{"compound": "ordered Sn₀.₅Ge₂Si₀.₅N₄", "space_group": "#6", "system": "uniaxial strain ∥ [100]: -0.8%", "method": "PBEsol", "unit cell dimension a [Å]": 7.996, "b-axis lattice constant [Å]": 3.110, "c lattice constant [Å]": 8.161, "crystal density [g/cc]": 5.152, "average nearest-neighbor distance [Å]": 1.820, "d_min(Ge–first shell) [Å]": 1.803}
{"compound": "CoSiW", "space_group": "#38", "system": "uniaxial strain ∥ [010]: +1.6%", "method": "rSCAN", "near-Fermi-level density of states (DOS, window half-width ≈ 0.4 eV) [states/eV per atom]": 0.561}
{"compound": "Co₄NbW", "space_group": "#216", "method": "PBEsol", "near-Fermi-level density of states (DOS, window half-width ≈ 0.2 eV) [states/eV per atom]": 1.725}
{"compound": "MoTaTiW", "space_group": "#59", "method": "EAM (force field)", "mean atomic volume [Å3/atom]": 16.7}
{"compound": "C₃Si₂Ta", "space_group": "#44", "system": "+1% (001) biaxial strain", "method": "rev-vdW-DF2", "mean atomic volume [Å3/atom]": 11.7}
{"compound": "thortveitite-type In₂O₇Si₂", "system": "uniaxial strain ∥ [100]: -1.2%", "method": "PBEsol", "mean atomic volume [Å3/atom]": 12.0, "experiment": "unstrained In2O7Si2 (C2/m): volume 11.89 Å³/atom (300 K, diffraction)"}
{"compound": "MoS₃SeV", "space_group": "#156", "method": "PBE+D3(BJ)", "mean atomic volume [Å3/atom]": 17.6}
{"compound": "BiSb", "space_group": "#186", "method": "RPBE", "remark": "doubtful", "near-Fermi-level density of states (DOS, window half-width ≈ 0.2 eV) [states/eV per atom]": 0.311}